compound, space group, system, method, remark, mean atomic volume [Å³ per atom], experiment
MgAl2SnO6, R32, -, SCAN, -, 9.4, -
Si2CGe, P3m1, -, PBE, -, 15.5, -
β-dimolybdenum nitride, -, -1.5% biaxial strain parallel to (001), PET-OMat-S (machine-learned potential), -, 11.9, unstrained Mo2N (I41/amd): volume 11.76 Å³/atom (diffraction)
wurtzite aluminum arsenide, -, -, RPBE+D3, -, 23.2, AlAs (F-43m): volume 22.67 Å³/atom (diffraction)
Hg2AsI, R3m, -, PW91, -, 33.5, -
MgCuO2, P-6m2, +1% biaxial strain in the (0001) plane, LDA, -, 10.7, -
B2 YZn, Pm-3m, -, PBE, -, 23.1, volume 22.90 Å³/atom (diffraction)
LaAsP2, C2/m, -, r²SCAN, -, 21.5, -
Ba2Ge2Se3Te3, Cm, -, PET-OMat-S (machine-learned potential), -, 35.2, -
Zr4AlSiC2, Pm, external pressure of 20 GPa, PBEsol, -, 14.4, -
tetragonal lead titanium oxide, P4mm, -, PBE, doubtful: it relaxed to a cell whose proportions differ from the given one's by over 8%, 14.1, "volume 12.66 Å³/atom (90 K, diffraction)"
hexagonal diplatinum silicide, -, -, PBEsol, -, 14.4, Pt2Si (I4/mmm): volume 15.49 Å³/atom (diffraction)
tetragonal strontium stannate, -, -, r²SCAN, -, 13.3, SrSnO3 (Pnma): volume 13.13 Å³/atom (diffraction)
PbSiP2, R3m, at 2 GPa, rev-vdW-DF2, -, 24.6, -
NbV, Pm-3m, -, PBE, -, 15.9, -
ζ-FeZn13, -, -2% biaxial strain parallel to (001), MACE-MPA-0 (machine-learned potential), -, 14.3, "unstrained FeZn13 (C2/m): volume 14.66 Å³/atom (293 K, diffraction)"